WC predicts that KLaFeCl₆ (space group P312) (with the lattice vectors of KYFeCl₆) has a magnetic moment per atom of 0.44 μB/atom. PBEsol gives Fe₆InGe (space group P4/mmm) (applied [110]–[001] shear of +4.5%) a magnetic moment per atom of 1.68 μB/atom. rVV10 predicts that C14H20CuF12N2O2 (space group P2/c) (at 1.5 GPa) has a magnetic moment per atom of 0.02 μB/atom. HSE06 predicts that LuMn₄Cu₃O₁₂ (space group Im3̄) (with the lattice vectors of LuV₄Cu₃O₁₂) (remark: doubtful) has a magnetic moment per atom of 0.50 μB/atom. PBEsol gives Co₄Pd₃Ni₃ (space group P3m1) (uniaxial [112̄0] strain of -2%) a magnetic moment per atom of 0.98 μB/atom. HSE06 gives RhCo₇ (space group P6̄m2) a magnetic moment per atom of 1.83 μB/atom. HSE12s gives hexagonal CsVCl3 (space group P63/mmc) a magnetic moment per atom of 0.60 μB/atom. PBEsol+SOC gives CaMnSb₂ (space group P4/nmm) a magnetic moment per atom of 0.00 μB/atom. rev-vdW-DF2 predicts that FeSi-type chromium monogermanide (uniaxial [111] strain of -0.75%) has a magnetic moment per atom of 0.34 μB/atom. r2SCAN predicts that chromium(II) sulfide (space group P6₃/mmc) (+2.4% equibiaxial strain in (0001)) has a magnetic moment per atom of 0.00 μB/atom. HSEsol gives Na2CuBr4 (space group Cmmm) a magnetic moment per atom of 0.14 μB/atom. PBEsol+SOC predicts that MnRh (space group Pm-3m) (spins parallel) has a magnetic moment per atom of 2.03 μB/atom. LDA gives K₂MnBr₄ (space group I4/mmm) (with the lattice vectors of Rb₂MnBr₄) a magnetic moment per atom of 0.71 μB/atom. PBEsol predicts that MnCoB₂ (space group Pmc2₁) (external pressure of 6 GPa) has a magnetic moment per atom of 0.47 μB/atom. In experiments on Co0.5Mn0.5B (alloy, Pnma) at ambient pressure, the saturation moment per atom is 0.4245 μB (VSM). MN15-L gives Sc₃FeN (space group Pm3̄m) a magnetic moment per atom of 0.20 μB/atom. r2SCAN gives Ti₂Ta₂AgCu₅ (space group P4mm) a magnetic moment per atom of 0.09 μB/atom. LDA gives Pb₂FeBiO₆ (space group Fm3̄m) a magnetic moment per atom of 0.40 μB/atom. r2SCAN gives Y₂CoPt₃Si₄ (space group P4̄m2) a magnetic moment per atom of 0.10 μB/atom. r2SCAN predicts that TiGaF₆ (space group R3̄) has a magnetic moment per atom of 0.12 μB/atom. HISS gives Li₃NpS₄ (space group C2/c) a magnetic moment per atom of 0.25 μB/atom. r2SCAN predicts that USb (space group Fm-3m) has a magnetic moment per atom of 1.44 μB/atom. PBEsol predicts that In₂PbFeCl₆ (space group R3̄) (uniaxial [112̄0] strain of -2.4%) has a magnetic moment per atom of 0.40 μB/atom. PBEsol gives Tl₄MnSnF₁₂ (space group R3̄m) (-0.5% equibiaxial strain in (0001)) a magnetic moment per atom of 0.17 μB/atom. WC gives FeCo₂Pb (space group Fm3̄m) (with the lattice vectors of FeCo₂Ga) a magnetic moment per atom of 1.21 μB/atom.